Simulation summary

Compound	Symmetry	Case	Theory	Remark	Result	experiment
Mg<sub>6</sub>S<sub>5</sub>Se	No. 12	-	PET-MAD-S 1.6 (machine-learned potential)	-	volume 18 Å3/atom	-
CuAl<sub>5</sub>O<sub>8</sub>	No. 216	-	HSE06	doubtful	hole eff. mass (directional harmonic avg.) 5.876 m_e	-
InGaS<sub>3</sub>	No. 36	under biaxial strain of -0.75% in the (010) plane	HSE12+SOC	-	theoretical lowest direct bandgap 3.381 eV	unstrained InGaS3 (P61): band gap 2.73 eV (imaging spectroscopic ellipsometry)
Ba<sub>2</sub>Mg<sub>2</sub>Al	No. 12	-	r2SCAN	-	N(E) within ~0.4 eV of E<sub>F</sub> 0.707 states/eV per atom; largest normal-mode wavenumber at the simulation cell's Brillouin-zone center 259.1 cm⁻¹	-
CdHg3ZnSe5	Imm2	at 8 GPa	PET-OMAD-S (machine-learned potential)	-	lowest Γ-point phonon frequency excluding acoustic modes (imaginary reported as negative) -32.28 cm⁻¹	-
Zn2Ge2P2SbAs	P1	-	GLLB-SC	-	average electron effective mass 0.06 m_e	-
RbBeAs	No. 187	-	PBEsol	-	B<sub>0</sub> 41 GPa	-
Cu<sub>2</sub>Au<sub>2</sub>Ag	No. 15	under biaxial strain of -0.75% in the (001) plane	r2SCAN	-	largest Ag–ligand distance in the first coordination shell 2.858 angstrom; out-of-plane strain normal to (001) 0.840 %	-
Hf<sub>2</sub>C	No. 136	-	r2SCAN	-	resistivity ρ at 300 K 26 μΩ-cm	-
ScHfNO<sub>2</sub>	No. 24	-	r2SCAN	-	hole eff. mass (directional harmonic avg.) 0.951 m_e	-
Ti<sub>5</sub>VAu<sub>2</sub>	No. 115	-	r2SCAN	-	volume 16 Å3/atom	-
MgZr<sub>2</sub>Al	No. 123	-	BEEF-vdW	-	ΔH<sub>f</sub> -0.2 eV per atom	-
Na<sub>2</sub>HgSiS<sub>3</sub>Te	No. 8	-	r2SCAN	-	ΔH<sub>f</sub> -0.8 eV per atom	-
AgAlSiS4	I-4	-	PBEsol	-	lowest Γ-point phonon frequency excluding acoustic modes (imaginary reported as negative) 67.53 cm⁻¹; orientationally averaged electronic relative permittivity ε<sub>r</sub>,∞ 6.098; isotropic average of the lattice thermal conductivity tensor at 300 K 3.175 W/m·K; 300 K lattice thermal conductivity (LTC) transverse to the c axis 3.202 W/m·K; c-axis phonon thermal conductivity κ<sub>ph</sub> at T = 300 K 3.120 W/m·K; mean phonon thermal conductivity κ<sub>ph</sub> at 300 K, excluding phonon-isotope scattering 3.190 W/m·K	-
AuCd<sub>2</sub>GaTe<sub>4</sub>	No. 121	-	r2SCAN	-	theoretical lowest direct bandgap 0.390 eV	-
La<sub>2</sub>O<sub>3</sub>	No. 62	-	r2SCAN	-	ΔH<sub>f</sub> -3.6 eV per atom	La2O3 (P-3m1): formation enthalpy -1793 kJ/mol, or -3.717 eV/atom (298 K, combustion calorimetry)